At the DFT (PBE) level, In5BN6 (R3, #146) shows a theoretical minimum direct band gap of 0.214 eV.
At the DFT (PBEsol) level, zirconium silicon sulfide (P4/nmm, #129) ((110) in-plane biaxial strain of +1.6%) shows an elastic strain energy of 7.969 meV/atom and an avg. in-plane stress (+ = tension) of 4.889 GPa.
According to vdW-DF-C09, L1₀-ordered AuAg has an isotropic shear modulus μ (Hill approximation) of 35.13 GPa, a Young's modulus (Voigt–Reuss–Hill average) of 97.34 GPa, a direction-averaged Drude plasma frequency of 8.684 eV, a basal-plane Drude plasma energy ħω_p of 8.793 eV, a Drude plasma energy ħω_p along the c axis of 8.461 eV and a ⟨ρλ⟩ (orientational average) of 9.077 10⁻¹⁶ Ω m². In experiments on Au0.5Ag0.5 (alloy, Fm-3m), the plasma energy is 9.02 eV (film, Drude term of a Drude plus two-critical-point model).
According to LAK, ordered BaNb0.5Ta0.5O3 (P4/mmm, #123) (remark: doubtful: it includes the strain energy of another functional's geometry) has a formation energy of -3.14 eV/atom.
According to hybrid DFT (HSE06), B20 RuGe (P2_13, #198) (under biaxial strain of +2% in the (111) plane, other dimensions fixed) (remark: doubtful: the step to a band edge, which was taken from another method's bands, may not hold here) has a theoretical band gap E_g of 0.59 eV. Measurements on unstrained RuGe (B20 cubic, P213) find a band gap of 0.15 eV (ceramic, electrical resistivity).
According to DFT (PBEsol), NbWC (P3m1, #156) (uniaxially strained by +1% along [11-20]) has an average lateral strain of -0.226 %.
At the DFT (PBE) level, manganese aluminum boride MAB phase shows an average volume per atom of 9.1 Å³/atom. Experiment gives Mn2AlB2 (Cmmm) a volume of 9.35 Å³/atom (diffraction).
At the AM05 level, Pt4SiGe3 (R3) (remark: doubtful: it includes the strain energy of another functional's geometry) shows a formation energy of -0.41 eV/atom.
At the DFT-LDA level, rock-salt NbC (Fm-3m) (on the lattice of NbN) shows a density of states N(E) averaged over approximately E_F ± 0.2 eV of 0.344 states/eV per atom and a Fermi velocity averaged over the Fermi surface of 8.476 10⁵ m/s.
According to GLLB-SC, an isolated sheet of SnPbSSe (-1.5% in-plane biaxial strain) has a harmonic average of the effective mass of holes over crystal directions of 0.195 mₑ.
According to MACE-MPA-0 (machine-learned potential), GeSi11 (Cm, #8) ((001) in-plane biaxial strain of -1.6%) has an elastic strain energy of 5.373 meV/atom and an avg. in-plane stress (+ = tension) of -2.598 GPa.
According to DFT (r2SCAN), CuPt-ordered InP0.5As0.5 (R3m, #160) (uniaxially strained by -0.5% along [0001]) has an average volume per atom of 27.0 Å³/atom.
According to PET-OMAD-S (machine-learned potential), ZrSi5C6 (R3, #146) (remark: without LO-TO splitting) has an ω_max(Γ) of 855 1/cm.
At the DFT (PBE) level, Ga2AlN3 (P3m1, #156) (uniaxially strained by +3% along [11-20]) shows a harmonic average of the effective mass of holes over crystal directions of 0.478 mₑ.
According to DFT (PBEsol), Ag4CuInSn2 (Pm, #6) ((010) in-plane biaxial strain of -2%) has a theoretical band gap E_g of 0.00 eV.
According to DFT (PBE), PtNi3GeSi3 (Pm) (-0.8% biaxial strain in the (001) plane) has a density of states N(E) averaged over approximately E_F ± 0.2 eV of 0.342 states/eV per atom, an elastic strain energy of 1.452 meV/atom and an avg. in-plane stress (+ = tension) of -2.050 GPa.